Simulation summary

orthorhombic SmAlO3 was studied in optB86b-vdW (remark: 4f levels left out), where its theoretical minimum direct band gap equals 4.74 eV.

When KMgF3 (Pm-3m) is measured, the C44 is 49.83 GPa. perovskite KMgF3 was studied in HSEsol, where its C33 equals 150 GPa, its C44 equals 49.3 GPa and its C66 equals 49.3 GPa.

Experiment gives ScIr2 (Fd-3m) a volume of 16.53 Å³/atom (diffraction). Within r2SCAN+D3, cubic Laves phase ScIr2 is found to have a volume per atom of 16.4 Å³/atom.

In experiments on Cs1 Er1 Te3 Zn1 (Cmcm), a = 4.36, b = 16.706, c = 11.534 Å (153 K, diffraction, on the paper's own axes). Cs1 Er1 Te3 Zn1 (space group Cmcm) was studied in revTPSS, where its a equals 4.354 angstrom, its unit cell dimension b equals 17.202 angstrom and its c lattice constant equals 11.506 angstrom.

Experiment gives ErVO4 (I41/amd) a C11 of 256.6 GPa (Brillouin scattering), a C12 of 53 GPa (Brillouin scattering) and a C13 of 79 GPa (Brillouin scattering). Within r2SCAN0, ErVO4 (space group I41/amd) is found to have an orientation-averaged shear modulus G of 61.0 GPa, an orientation-averaged Young's modulus of 162 GPa, an isotropic Poisson's ratio of 0.328, a C11 of 287 GPa, a C12 of 55.9 GPa and a C13 of 97.8 GPa.

Experimentally, Gd1 Pt2 (Fd-3m) has a net moment of 2.33 μB/atom (roughly, by magnetic measurements). Gd1 Pt2 (space group Fd-3m) was studied in BLYP (remark: in its own antiferromagnetic order), where its magnetic moment per atom equals 0.00 Bohr magnetons per atom.

huntite-type GdFe3(BO3)4 was studied in revPBE, where its C33 equals 178 GPa, its C44 equals 37.8 GPa and its C66 equals 58.3 GPa.

CdCl2-type CoCl2 (space group R-3m) was studied in rVV10 (remark: in its own antiferromagnetic order), where its magnetic moment per atom equals 0.00 Bohr magnetons per atom.

Within DFT-PBEsol, KEuGeS4 (space group P21) is found to have a formation energy per atom of -1.15 eV/atom.

Nb2CAs MAX phase (space group P63/mmc) was studied in revPBE (remark: the same as without the splitting, since it is a metal in revPBE), where its highest Γ-point phonon frequency including LO-TO splitting equals 592 cm⁻¹.

When ZrW2O8 (P213) is measured, the band gap is 4.0 eV. α-ZrW2O8 was studied in optB88-vdW, where its theoretical E_g equals 3.64 eV.

In the lab, BaY2CuO5 (Pnma) shows a formation enthalpy of -2656 kJ/mol (orthorhombic Pnma, 298 K, dissolution calorimetry). Within HSEsol, BaY2CuO5 (space group Pnma) is found to have a formation energy per atom of -2.93 eV/atom.